DFT results

- tetragonal Li$_{2}$PbZrF$_{8}$ (I$\bar{4}$): r2SCAN bulk modulus 75 GPa
- monoclinic CaZn(SCN)$_{4}$ (C2): DD-r2SCANH with spin-orbit coupling excess of the least direct gap over the band gap by DD-r2SCANH 0.09 eV
- CaGe(BO3)2 (R-3): at 0 K, the Pockels tensor largest clamped Pockels coefficient r 0.00 pm/V, largest clamped n³r over the permittivity along the field 0.00 pm/V, clamped n³r in the best direction 0.0 pm/V
- orthorhombic LiSc$_{2}$O$_{3}$ (Immm): r2SCAN ratio of the second-greatest to the greatest of the three principal plasma energies 0.79, mean ε2 of the transitions between bands from 800 to 2500 nm 0.9, mean absorption of a small sphere in water from 700 to 1350 nm 24.3 μm² per μm³, mean absorption of a small sphere in water from 400 to 700 nm 32.1 μm² per μm³
- rhombohedral RuCd$_{2}$H$_{6}$ (R$\bar{3}$): G0W0 with the Bethe-Salpeter equation (from r2SCAN) energy of the lowest direct exciton by G0W0 and the Bethe-Salpeter equation 3.65 eV, calculated binding energy of the exciton that the optical gap counts 0.36 eV
- BaAg2GeS4 (I-42m): r2SCAN+rVV10 formation energy -0.93 eV per atom
- tetragonal YAgBi$_{2}$ (P4/nmm): r2SCAN+rVV10 formation energy -0.54 eV per atom
- Ba(N3)2 (C2/m): r2SCAN, of the electrons alone, at long wavelengths refractive index 1.650, birefringence 0.490
- β-K2SO4-type Tl$_{2}$SeO$_{4}$: r2SCAN+rVV10 volume 18.1 Å³ per atom; vs experiment: volume = 18.84 Å³/atom (291 K, diffraction)
- GdIrH2 (P63/mmc): r2SCAN formation energy -0.52 eV per atom
- Cs3Sc2Cl9 (R-3c): r2SCAN+rVV10 change of the mean refractive index with pressure 36.36 10⁻³ per GPa, largest stress-optic coefficient 7.4 per TPa, largest acousto-optic figure of merit for longitudinal sound 22.98 10⁻¹⁵ s³/kg, largest Brillouin figure n⁷p²/ρv 278.1 10⁻⁹ m² s/kg
- rhombohedral TlSbSeS (R3m): PBE magnetic moment 0.00 μB per atom